DFT results

* Sn2Ge3C [Imm2]: HSE06 calculated energy gap 0.00 eV
* NbSe2 [R-3m, No. 166]: r²SCAN+D3(BJ) calculated energy gap 0.00 eV [experiment: NbSe2 (2H, P63/mmc): band gap 0 eV (a metal, no gap)]
* AuCrO2 [Cmcm, No. 63]: DD-r²SCANH calculated energy gap 1.83 eV
* GaAlBP3 [P3m1, No. 156], +1.5% equibiaxial strain in (0001), other strain components zero: TASK calculated energy gap 1.57 eV
* W2Al2S5O3 [P1, No. 1]: PBEsol calculated energy gap 0.00 eV
* Zn3Ga2O6 [R3m]: RS-DDH calculated energy gap 3.45 eV
* CsRbCd2Bi2 [P4mm, No. 99], in the CsRbMg2Bi2 lattice: optB88-vdW calculated energy gap 0.00 eV
* BaTiWO6 [P312]: r²SCAN+rVV10 calculated energy gap 3.39 eV
* LaAuZn2 [R3m, No. 160]: HSE12s calculated energy gap 0.00 eV
* zircon-type YVO4, biaxial ε∥ = -4.5%, (001) plane: HSE06 calculated energy gap 4.47 eV [experiment: unstrained YVO4 (I41/amd): band gap 3.7 eV (host lattice of activated phosphor)]
* SrGeTeO6 [P312, No. 149]: GW (G0W0 from r²SCAN) calculated energy gap 6.03 eV
* delafossite ScCuO2 [R-3m, No. 166], biaxial ε∥ = +1.5%, (11-20) plane: r²SCAN0 calculated energy gap 4.58 eV [experiment: unstrained ScCuO2 (3-layer polytype, R-3m): optical gap 3.88 eV (powder, UV-vis absorption spectra)]
* Mg3Zn3Y4Mn2 [I4/mmm, No. 139]: HISS calculated energy gap 0.00 eV
* PtPd3 [Cmmm, No. 65]: LDA calculated energy gap 0.00 eV
* TiNbCN [R-3m]: HSE06 calculated energy gap 0.00 eV
* HfZrGe2O8 [Cm], at 10 GPa: HSE06 calculated energy gap 5.90 eV
* MgCdSi2As4 [I-4], -1.2% uniaxial strain along [110]: rev-vdW-DF2 calculated energy gap 1.15 eV
* NaHS [I4/m], +2.4% biaxial strain in the (001) plane, other dimensions held: r2SCAN calculated energy gap 3.41 eV
* CdZnGeSe4 [I-4, No. 82], +1.2% uniaxial strain parallel to [100]: PBEsol calculated energy gap 0.79 eV
* Sc2In2Se5S [Cm, No. 8], in the Y2In2Se5S lattice: HSE06+D3(BJ) calculated energy gap 1.39 eV
* LaScO3 [R-3]: HSE06 calculated energy gap 5.56 eV [experiment: LaScO3 (Pnma): band gap 6.0 eV (onset of optical conductivity)]
* MgGa2SiN4 [I-42m, No. 121]: evGW@r²SCAN calculated energy gap 4.92 eV
* cotunnite HfO2 [Pnma, No. 62], -1% uniaxial strain parallel to [010]: HSEsol calculated energy gap 4.76 eV [experiment: unstrained HfO2 (phase not stated): band gap 5.6 eV]
* Ca3SnF2 [Cmcm, No. 63]: PBE0 calculated energy gap 2.09 eV